First-principles data

Crystal	Space group	System	Method	Remark	Result	measured
Ge4SiC	P3m1	-3% biaxial strain in the (0001) plane, other dimensions held	PET-MAD-S 1.6 (machine-learned potential)	-	strain energy 21.93 meV per atom; average in-plane stress (tensile positive) -6.808 GPa	-
intermetallic ZrTiIr6	Fm-3m	-	LDA	-	density of electronic states g(E) within roughly 0.2 eV on either side of the Fermi level 0.707 states/eV per atom	-
thortveitite-type In2Si2O7	-	+2% uniaxial strain along [001]	GW (G0W0@PBEsol)	-	calculated direct band gap 4.979 eV	-
FeCuGa2	P4/mmm	-1.2% uniaxial strain along [001]	GGA-PBEsol	-	magnetic moment 0.37 μB per atom	-
Mn6ZnGe (manganese zinc germanide)	P-6m2	-	r2SCAN+rVV10	-	E_form -0.05 eV atom⁻¹	-
HfZrVSe6 (hafnium zirconium vanadium selenide)	P3m1	-	LDA	doubtful: it includes the strain energy of another functional's geometry	E_form -0.80 eV atom⁻¹	-
CaIn2Sb (calcium indium antimonide)	P4/mmm	-	SevenNet-l3i5 (machine-learned potential)	-	average volume per atom 28.0 Å³/atom	-
K2NaBi	P63/mmc	-	GGA-PBEsol	-	E_form -0.40 eV atom⁻¹	-
RhGeS	P21/c	-	PET-MAD-S 1.6 (machine-learned potential)	-	lowest Γ-point phonon frequency excluding acoustic modes (imaginary reported as negative) 99.46 1/cm	-
Bi2SO5	Cm	at 5 GPa	CAM-B3LYP	-	calculated direct band gap 7.255 eV	-
MgAl2P2 (magnesium aluminum phosphide)	P63/mmc	-	GGA-PBEsol	-	shear modulus (VRH average) 45.39 GPa; E_VRH 113.3 GPa; second-order elastic constant C11 147.9 GPa; second-order elastic constant C12 41.27 GPa; second-order elastic constant C13 37.43 GPa; second-order elastic constant C33 146.6 GPa	-
NaBiS2 (sodium bismuth sulfide)	R-3m	started as P-3m1	GGA-PBEsol	-	relative total energy (R-3m phase taken as zero) 0.30 meV per atom	-
MgMoN2 (magnesium molybdenum nitride)	P63/mmc	+3% biaxial strain in the (0001) plane, other dimensions held	GW (G0W0@PBEsol)	-	calculated E_g 0.78 eV	-
Ba3SrCu4O8	Cm	+3% biaxial strain in the (010) plane, other dimensions held	GGA-PBEsol	-	average in-plane stress (tensile positive) 5.578 GPa	-
Ti5Se4	I4/m	at 7.5 GPa	HSE06	-	average volume per atom 16.6 Å³/atom	-
intermetallic Fe6CoMn2Ni3	P4mm	-	PET-OMat-S (machine-learned potential)	-	average volume per atom 11.2 Å³/atom	-
AuCu3-type YSn3	-	-	r²SCAN	-	average volume per atom 25.9 Å³/atom	-
Ba2BiTaO6	R-3	-1.6% uniaxial strain along [11-20]	PET-OMat-S (machine-learned potential)	doubtful: the cells may differ in a second way, such as a distortion that only some of them made, so their differences needn't come from the stated change	average volume per atom 16.2 Å³/atom	-
CoGeSi	P63/mmc	-	MACE-MPA-0 (machine-learned potential)	without LO-TO splitting	highest optical phonon frequency at Γ 329 1/cm	-
MgSbS2I	C2/m	-	PBEsol+D3	-	calculated E_g 1.16 eV	-
intermetallic FeCo2PtNi4	Pmmm	-	PBEsol+DMFT	-	largest long-lived d-shell local moment in the paramagnetic state 2.440 μB; max. d-shell μ_inst 2.702 μB	-
BiInTe3 (bismuth indium telluride)	R3m	-	HISS+SOC	-	calculated E_g 0.30 eV	-
BaZrO3 (barium zirconium oxide)	I4/mcm	+2.25% shear strain between [100] and [001]	evGW@r2SCAN	-	calculated E_g 5.44 eV	unstrained BaZrO3 (perovskite, Pm-3m): band gap 5.0 eV (powder, optical spectroscopy)
corundum-type Ga2O3	-	+1.2% biaxial strain in the (10-10) plane	r²SCAN	-	m_e* 0.24 m_e	Ga2O3 (alpha (corundum, rhombohedral), R-3c): electron mass 0.316 m_e (film, along c, infrared ellipsometry)
Y3SbO6	R-3	-	vdW-DF2	-	m_e* 3.32 m_e	-
MgCdZn4Te6 (magnesium cadmium zinc telluride)	P3m1	-	GGA-PBEsol	-	E_form -0.44 eV atom⁻¹	-
intermetallic Ru2AgCu5	P3m1	-1.5% uniaxial strain along [0001]	LAK	-	density of electronic states g(E) within roughly 0.2 eV on either side of the Fermi level 0.751 states/eV per atom; strain energy 2.396 meV per atom; tension-positive uniaxial stress -2.891 GPa	-
MnFe3N4 (manganese iron nitride)	Pc	-	MACE-MPA-0 (machine-learned potential)	-	shear sound speed (polycrystalline) 1.560 km/s; Debye temperature (elastic) 248.5 K	-
intermetallic FeCo2Pt4Ni	P2/m	-	vdW-DF2	-	magnetic moment 1.03 μB per atom	-
LuBr3 (lutetium bromide)	P63/m	-	r²SCAN	doubtful	reciprocal of the direction-averaged inverse hole effective mass 0.704 m_e	-
intermetallic LaCoZn6	P4/mmm	-	r²SCAN	not the ground state	E_form -0.13 eV atom⁻¹	-
K2SrPbSi2O7	P3	-	r²SCAN	-	median energy of optical transitions 9.655 eV	-